r2SCAN run on AuIn3As2Se2 in P-4m2, #115 (remark: without LO-TO splitting) finished: highest zone-center phonon frequency = 221 cm-1
r2SCAN run on InCuS2 in R-3m, #166 finished: mean electron effective mass = 0.37 m_e; vs experiment: InCuS2 (I-42d): electron mass 0.16 m_e
PBEsol+DMFT run on RhCo3Ag3Cu in P-4m2, -0.75% biaxial strain in the (110) plane finished: largest lasting moment of a d shell in the paramagnet = 1.687 μB, largest instantaneous moment of a d shell = 1.885 μB
r2SCAN run on MgAl2GeO6 in R3, #146 finished: volume = 9.0 Å³/atom
optB88-vdW run on Mn2Fe5Ga in I4/mmm, #139 finished: net magnetic moment = 1.18 μB/atom
rMS-RPBEl run on TiRu2Ni in P4/mmm, #123 finished: density of states within about 0.2 eV of the Fermi level = 0.957 states/eV per atom, mean Fermi velocity = 4.032 10⁵ m/s
PET-OMat-S (machine-learned potential) run on rock-salt ZnO in Fm-3m, +0.75% uniaxial strain along [001] finished: energy relative to the unstrained cell = 0.143 meV/atom, uniaxial stress, positive in tension = 0.653 GPa
HSE06 run on MoCr4Al in F-43m, #216, +1.5% strain along [110], no Poisson relaxation finished: density of states within about 0.2 eV of the Fermi level = 0.399 states/eV per atom, energy relative to the unstrained cell = 3.621 meV/atom, uniaxial stress, positive in tension = 5.947 GPa
PBEsol run on ordered Ba0.5Sr0.5Cl2 in P4/mmm, #123, under biaxial strain of +2.4% in the (110) plane finished: volume = 30.5 Å³/atom
GFN1-xTB (tight binding) run on Si2GeC3 in Cm, +0.8% biaxial strain in the (100) plane finished: mean electron effective mass = 0.74 m_e
PBEsol run on TiCo6Al6 in Immm, #71, under biaxial strain of +2% in the (001) plane finished: lattice constant a = 4.960 Å, lattice constant b = 8.146 Å, lattice constant c = 8.219 Å, density = 5.633 g/cm³, mean distance to the nearest neighbour = 2.458 Å, shortest distance from Ti to its first shell of neighbours = 2.683 Å
r2SCAN run on Ta2HfVC3 in Cm finished: density of states within about 0.2 eV of the Fermi level = 0.413 states/eV per atom
r2SCAN run on PNi2GaO6 in R3, #146 finished: elastic constant C13 = 111.7 GPa, elastic constant C33 = 340.3 GPa, elastic constant C44 = 70.85 GPa, largest spin moment on one atom = 1.644 μB, Poisson's ratio (Hill average) = 0.317, longitudinal speed of sound in a polycrystal = 7.494 km/s
PBEsol run on Ag2CuPO4 in P1, #1, uniaxial strain ε = +0.8% along [001] finished: hole mass (harmonic mean over directions) = 2.361 m_e, energy relative to the unstrained cell = 0.073 meV/atom, uniaxial stress, positive in tension = 0.503 GPa
r2SCAN run on infinite-layer CaCuO2, [001], [100] shear strain component = +1.8% finished: mean distance to the nearest neighbour = 2.053 Å, shortest distance from Ca to its first shell of neighbours = 2.463 Å, longest distance from Ca to its first shell of neighbours = 2.507 Å
LDA run on SnHg2ZnTe4 in P-4m2 (remark: doubtful: it includes the strain energy of another functional's geometry) finished: formation energy = -0.09 eV/atom
r2SCAN run on rubidium tetrafluoroaurate (RbAuF4) in P4/mmm, #123 finished: formation energy = -1.77 eV/atom
PET-MAD-S 1.6+D3(BJ) (machine-learned potential) run on Se2S in C2, #5 finished: volume = 27.2 Å³/atom
HSE06+D3 run on C2Cl4N3P in Cmcm, #63, under biaxial strain of +0.75% in the (010) plane finished: theoretical smallest direct gap = 4.973 eV, energy relative to the unstrained cell = -0.022 meV/atom, mean in-plane stress, positive in tension = 0.092 GPa
r2SCAN+D3(BJ) run on C22H12O4 in P-1, #2 finished: density = 1.527 g/cm³, mean distance to the nearest neighbour = 1.190 Å, lattice constant a = 5.932 Å, lattice constant b = 7.510 Å, lattice constant c = 16.78 Å, mean distance from the O site to its 2 nearest neighbours = 1.375 Å
PBEsol+D3(BJ) run on tetrafluorobenzene (C6H2F4) in P2_1/c, #14, under 8 GPa finished: theoretical smallest direct gap = 3.998 eV
r2SCAN run on MAX-phase Ti2GaN, +1.6% strain along [1-100], no Poisson relaxation finished: density of states within about 0.2 eV of the Fermi level = 0.416 states/eV per atom, energy relative to the unstrained cell = 3.299 meV/atom, uniaxial stress, positive in tension = 4.962 GPa
HSE06 run on Co2MnAl4 in I4mm, #107 (remark: not the ground state; doubtful) finished: theoretical band gap = 0.00 eV
r2SCAN run on KCN5O2 in Cc, #9, under biaxial strain of -1.5% in the (001) plane finished: energy relative to the unstrained cell = 0.932 meV/atom, mean in-plane stress, positive in tension = -0.454 GPa
PBEsol run on LaCrCl2F4 in I4/mmm, #139, under biaxial strain of +2% in the (001) plane finished: net magnetic moment = 0.38 μB/atom
HSE06 run on MoSi2-type Cr2Al finished: theoretical band gap = 0.00 eV
r2SCAN run on Zn2SiO4-V in Imma, -2.4% biaxial strain in the (100) plane finished: theoretical band gap = 3.13 eV; vs experiment: unstrained Zn2SiO4 (willemite, R-3): band gap 5.4 eV
LAK run on zinc nitride (Zn3N2) in R-3c, #167 finished: theoretical smallest direct gap = 0.453 eV; vs experiment: Zn3N2 (Ia-3): optical gap 1.25 eV (film, optical transmission)
HSE06 run on In3P2As in Immm, #71 finished: density of states within about 0.2 eV of the Fermi level = 0.438 states/eV per atom
BEEF-vdW run on AuIn4 in I4_1/a, #88 (remark: doubtful: it includes the strain energy of another functional's geometry) finished: formation energy = -0.03 eV/atom
r2SCAN run on Mg4Zn3O7 in R-3m finished: lattice constant a = 2.993 Å, lattice constant c = 51.26 Å, density = 5.076 g/cm³, mean distance to the nearest neighbour = 2.106 Å, shortest distance from O to its first shell of neighbours = 2.093 Å, longest distance from O to its first shell of neighbours = 2.139 Å
r2SCAN run on Co5PdPt2 in R3m, #160, constrained to the Co5PdNi2 lattice finished: net magnetic moment = 1.25 μB/atom